LDA gives diamond cubic silicon a low-frequency dielectric constant of 13.3. Measurements on it find a static permittivity of 11.7 (cubic, 298 K).

HSE06 gives orthorhombic terbium manganite (using the r²SCAN-D3 relaxed structure) (remark: on the structure from r²SCAN+D3, of the electrons alone, at long wavelengths) a refractive index of 2.22 and a birefringence of 0.0929.

PBE+D3 gives cubic aluminum antimonide (space group F4̄3m, no. 216) an a-axis length of 6.150 Å. In experiments on it, a = 6.14 Å (300 K).

vdW-DF-cx gives Pd2ZrSn (space group Fm-3m) an a-axis length of 6.556 Å. When it is measured, a = 6.561 Å (cubic MnCu2Al-type full Heusler, 300 K, powder XRD).

HSE06+D3 predicts that cubic Laves phase LaPt₂ has an a-axis length of 7.675 Å. In experiments on LaPt2 (Fd-3m), a = 7.776 Å (C15).

LAK predicts that calcite-type gallium borate has a calculated band gap of 4.96 eV.

MS2 predicts that tetragonal Na₅Al₃F₁₄ (space group P4/mnc, no. 128) has a volume of 11.5 Å³/atom. In experiments on it, the volume is 11.63 Å³/atom (diffraction).

rVV10 predicts that monoclinic trititanic acid (space group C2/m, no. 12) has a ΔHf of -2.62 eV per atom.

optB86b-vdW gives pyrite-type manganese ditelluride (space group Pa3̄, no. 205) an a-axis length of 6.533 Å. Measurements on it find a = 6.957 Å (cubic).

LDA gives cubic Cd₄As₂I₃ (space group Pa3̄, no. 205) an a-axis length of 12.778 Å. Experiment gives Cd4As2I3 (Pa-3) a = 12.993 Å (single crystal, X-ray diffraction).

r²SCAN+D4 predicts that C15 ZrZn2 (space group Fd-3m) has a spin magnetic moment of Zr of 0.70 μ_B.

HSEsol predicts that calciotantite (CaTa₄O₁₁) has a volume of 12.6 Å³/atom. As measured, it has a volume of 12.84 Å³/atom (diffraction).

B3LYP gives tetragonal magnesium hydride (structure relaxed at the r²SCAN level) a calculated smallest valence-to-conduction band separation at the same k-point of 6.44 eV.

B3LYP predicts that tetragonal Cu₃SbSe₄ (space group I4̄2m, no. 121) has a volume of 24.3 Å³/atom. Experiment gives Cu3SbSe4 (I-42m) a volume of 22.59 Å³/atom (diffraction).

r²SCAN+rVV10 predicts that corundum-type V2O3 (space group R-3c) has a bulk modulus of 210 GPa. As measured, it has a bulk modulus of 175 GPa (powder, X-ray diffraction under hydrostatic compression).

r²SCAN-L predicts that Nb₂AlC MAX phase (space group P6₃/mmc, no. 194) has an a-axis length of 3.107 Å and a c lattice constant of 13.906 Å. As measured, it has a = 3.106 Å (powder, X-ray diffraction).